Within DFT-PBEsol, Li_Ge (3-fold site) in a sheet of Br1 Ge2 P1 (12.5% Li) is found to have an electron work function of 5.67 eV. Within PW91, a film with its surfaces parallel to the (001) planes of Bi1 La1 (about 10 Å thick) is found to have an electron work function of 3.66 eV. The (010) surface of TiAl2 in Cmmm (12.1 Å film) was studied in DFT-r2SCAN, where its electron work function equals 4.32 eV. Within DFT (LDA), neutral S_Ta in a sheet of S2 Ta1 (36-atom cell) is found to have an electron work function of 5.41 eV. Within DFT-PBEsol, a (110)-oriented cubic Ir1 Nb1 Ta2 surface in No. 225 (4.5 Å film) is found to have an electron work function of 4.42 eV. A sheet of graphite (C) in P63/mmc (2 layers) was studied in DFT-HSE06, where its electron work function equals 4.32 eV. When C (graphene monolayer, P63/mmc) is measured, the work function is 4.47 eV (monolayer, UPS). Within DFT (LDA), a (10-11)-oriented 3R-CaSi2 surface in No. 166 (12.9 Å film) is found to have an electron work function of 4.15 eV. The (100) surface of AgAl6 in C2/m (13.0 Å film) was studied in DFT-PBEsol, where its electron work function equals 4.36 eV. Within DFT-PBEsol, a (101)-oriented tetragonal As2 Fe2 Rb1 surface in No. 139 (10.7 Å film) is found to have an electron work function of 3.96 eV. a (11-20)-oriented hexagonal Ir1 Ru1 surface in No. 187 (4.1 Å film) was studied in DFT-PBE, where its electron work function equals 4.87 eV. Within revPBE+D3(BJ), a sheet of Ge4H (with Br for the outermost H) is found to have an electron work function of 5.38 eV. Within DFT-PBEsol, a (110)-oriented rocksalt ScSb surface in No. 225 (10.2 Å film) is found to have an electron work function of 4.26 eV. Within PW91, a (010)-oriented monoclinic Ag1 Co2 Cu1 surface in No. 8 (7.7 Å film) is found to have an electron work function of 4.29 eV. Within DFT-r2SCAN, a (101)-oriented tetragonal Sb2 Ti1 surface in No. 140 (6.5 Å film) is found to have an electron work function of 4.38 eV. a (11-20)-oriented rhombohedral C1 N1 Nb1 Ta1 surface in No. 160 (4.7 Å film) was studied in DFT-PBEsol, where its electron work function equals 4.19 eV. a (100)-oriented monoclinic Co1 Ge1 Ni1 Si1 surface in No. 4 (4.6 Å film) was studied in DFT-r2SCAN, where its electron work function equals 4.74 eV.